First-principles data

Crystal  Space group  System  lab value  Method  Remark  Result
wurtzite SiGe  P63mc  +1.2% biaxial strain in the (0001) plane  -  GFN1-xTB (tight binding)  -  lowest optical phonon at the zone centre (negative if imaginary) 63.64 cm⁻¹
AgNaO  P4/mmm, no. 123  -  AgNaO (I-4m2): volume = 17.37 Å³/atom (diffraction)  DFT-PBE  -  volume 16.3 Å³ per atom
moganite (SiO2)  C2/c  +1% uniaxial strain along [001]  -  non-SCC DFTB (tight binding)  -  energy relative to the unstrained cell 0.197 meV/atom; uniaxial stress, positive in tension 0.498 GPa
Sc₂InGaN₄  P2/m, no. 10  -  -  DFT-PBEsol  -  calculated band gap 1.57 eV
Si₂As₃PO₁₄  P1, no. 1  biaxial ε∥ = -2%, (001) plane  -  HSE06@PBE  -  calculated band gap 4.92 eV
nickel monoarsenide  Cmc2₁, no. 36  -  -  DFT-PBEsol  -  density of states within about 0.4 eV of the Fermi level 0.543 states/eV per atom
CdP  Pbca, no. 61  -  -  DFT-PBE  -  density 5.402 g/cm³; mean distance to the nearest neighbour 2.401 Å; lattice constant a 5.857 Å; lattice constant b 7.638 Å; lattice constant c 7.883 Å; mean distance from the P site to its 5 nearest neighbours 2.607 Å
Hf2TiVO8  Cm  +1% biaxial strain in the (100) plane  -  SevenNet-0 (machine-learned potential)  -  volume 13.5 Å³ per atom
2H-WSe2  P63/mmc  -1.5% biaxial strain in the (0001) plane  WSe2 (P63/mmc): smallest direct gap = 1.69 eV (as the energy of the A exciton, extrapolated to 0 K, by reflectance contrast spectroscopy, on a flake 20 nm thick)  DFT (LDA)  -  calculated smallest direct gap 1.707 eV
HfGeSi₂O₈  I4̄m2, no. 119  biaxial ε∥ = -3%, (001) plane  -  PBE0  -  calculated smallest direct gap 4.395 eV
Cs₂Sc₂SO₃  R3̄m, no. 166  -  -  DFT (LDA)  without LO-TO splitting  highest zone-center phonon 890 cm⁻¹
Sb4S3Se3  Pm  +1.2% biaxial strain in the (001) plane  -  PBE+D3(BJ)  -  hole mass (harmonic mean over directions) 0.555 m_e; energy relative to the unstrained cell 1.776 meV/atom; mean in-plane stress, positive in tension 0.980 GPa
InGa3N4  Pm  -1% uniaxial strain along [010]  -  DFT (LDA)  -  electron effective mass 0.10 electron masses
Fe2B2O5  P-1  -  -  DFT (r2SCAN)  -  calculated gap between filled and empty bands at the mesh's k-points, which can be wider than the band gap (0 if under 0.1 eV) 0.74 eV
VWO5  Amm2  -  -  DFT (r2SCAN)  doubtful: it includes the strain energy of another functional's geometry  formation energy -2.34 eV per atom
Na₂PdC₂  P3̄m1, no. 164  -  -  DFT-PBE  -  volume 18.5 Å³ per atom